formula & symmetry & method & remark & ratio of the best direction's lattice thermal conductivity to the worst's at 300 K by the Boltzmann equation in HSE06 & share of the lattice thermal conductivity that is tunnelling between modes at 300 K by the Boltzmann equation in HSE06 [%] & mean width of the phonons, as a share of their frequency, at 300 K by the Boltzmann equation in HSE06 [%] & lattice thermal conductivity in its worst direction at 300 K by the Boltzmann equation in HSE06 [W/(m K)] & mean lattice thermal conductivity in HSE06 at 300 K [W/(m K)] & measured \\
\hline
InGeTe₃ & P3̄1m, no. 162 & Boltzmann equation in the hybrid HSE06+D3 & relaxed again to a c axis 8% shorter than its try's & 2.17 & 7.32 & 3.09 & 0.92 & 1.64 & InGeTe3 (R-3): thermal conductivity 0.78 W/(m K) (polycrystal, 295 K, laser flash with Dulong-Petit heat capacity) \\